First-principles data

1. AgSnCl3 (P1): WC (remark: doubtful: it includes the strain energy of another functional's geometry) energy of formation -0.77 eV/atom
2. ZrTi2PbO6 (Fm-3m), at 8 GPa: GGA-PBEsol (remark: doubtful) net moment 0.13 μB/atom
3. TiAl2BaO6 (P4/mmm): GGA-PBEsol volume 10.2 Å³/atom
4. Al3InAsSb3 (R3m): GGA-PBEsol mean electron mass 0.05 m_e
5. cubic Laves phase Ni2Y: vdW-DF2 density of states within about 0.2 eV of the Fermi level 0.584 states/eV per atom
6. NiCuO2 (R-3m), on the lattice of CuFeO2: r²SCAN (remark: doubtful: a control may not isolate what it is meant to, or may not be quite as described) mean distance to the nearest neighbour 1.874 Å, mean distance from the Ni site to its 6 nearest neighbours 1.952 Å
7. Be4CdTe5 (I-4m2): GFN1-xTB (tight binding) elastic constant C44 45.09 GPa, Poisson's ratio (Hill average) 0.272, longitudinal speed of sound in a polycrystal 4.849 km/s, transverse speed of sound in a polycrystal 2.716 km/s, elastic Debye temperature 313.5 K
8. In2B4N3As3 (Amm2): rVV10 density of states within about 0.4 eV of the Fermi level 0.139 states/eV per atom
9. NiCo3 (P-6m2), at 8 GPa: GGA-PBEsol (remark: doubtful: differences from other cells or methods may come from unequal k-meshes, smearings or other settings) magnetocrystalline anisotropy (positive for an easy axis) 0.009 meV/atom, magnetocrystalline anisotropy per volume (positive for an easy axis) 0.148 MJ/m³
10. Ga2TaO4 (Imma): CHGNet 0.3.0 (machine-learned potential) (remark: doubtful: it relaxed to a cell whose proportions differ from the given one's by over 8%) volume 16.3 Å³/atom
11. Mn5Pt (P-62m), on the lattice of Mn5Ni: SevenNet-l3i5 (machine-learned potential) bulk modulus 443 GPa
12. silver gallium disulfide (AgGaS2) (P3m1): PET-OMat-S (machine-learned potential) volume 19.5 Å³/atom; vs measured: AgGaS2 (I-42d): volume 21.30 Å³/atom (diffraction)
13. PtCo (Pmma), at 20 GPa: HSE volume 12.9 Å³/atom; vs measured: PtCo (P4/mmm) at ambient pressure: volume 13.34 Å³/atom (diffraction)
14. CsCl-type iron monoaluminide, +2% uniaxial strain along [110]: r²SCAN net moment 0.41 μB/atom
15. Al2In5N3As4 (R3m): r²SCAN lattice constant a 3.880 Å, lattice constant c 67.48 Å, density 5.491 g/cm³, mean distance to the nearest neighbour 2.306 Å
16. HfZrTiO6 (I4mm): optB88-vdW calculated smallest direct gap 1.528 eV
17. NiMn5 (Pmmm): PBEsol+DMFT largest lasting moment of a d shell in the paramagnet 0.560 μB, largest instantaneous moment of a d shell 2.122 μB, mass enhancement of the quasiparticles 1.607
18. ZnPb3S4 (Pmn21): PET-MAD-S 1.6 (machine-learned potential) energy of formation -0.67 eV/atom
19. PbCdSeTe (P4/nmm), on the lattice of CdHgSeTe: GGA-PBEsol density of states within about 0.2 eV of the Fermi level 0.249 states/eV per atom
20. rock-salt neptunium monobismuthide: HSE volume 32.2 Å³/atom
21. Cd4MgSTe4 (I-4m2): GGA-PBEsol density 5.279 g/cm³, mean distance to the nearest neighbour 2.727 Å, lattice constant a 4.505 Å, lattice constant c 31.51 Å, mean distance from the Cd site to its 4 nearest neighbours 2.746 Å
22. TiMoN2 (P63/mmc), +2.25% shear strain between [1-100] and [0001]: GGA-PBEsol calculated band gap 0.00 eV
23. SnKH (P21/m): r²SCAN lowest optical phonon at the zone centre (negative if imaginary) 74.72 cm⁻¹
24. NbSi2C3 (P3m1), at 3 GPa: DFT-LDA calculated band gap 0.00 eV
25. triiron aluminide (Fe3Al) (Fm-3m): r²SCAN net moment 1.86 μB/atom; vs measured: saturation moment per atom 1.3 μB
26. GaYI2Cl2 (P-1): rVV10 (remark: doubtful) mean electron mass 1.20 m_e
27. sodium tellurate(VI) (Na2TeO4) (I4/mmm): LMBJ mean electron mass 0.84 m_e
28. C46H54Si2 (P-1), at 2 GPa: HSE06+D3(BJ) (remark: without LO-TO splitting) top optical phonon 3274 cm-1
29. CS14 (R-3m), at 1 GPa: rev-vdW-DF2 hole mass (harmonic mean over directions) 2.925 m_e
30. Al3Ru4Ti (Cmmm): r²SCAN energy of formation -0.80 eV/atom
31. Cs2Hg2Te3 (C2/m), +1.5% shear strain between [100] and [010]: HSE03 calculated band gap 0.70 eV
32. PtMn2Ti (P4/mmm), spins up-down-up-down: GGA-PBEsol net moment 0.00 μB/atom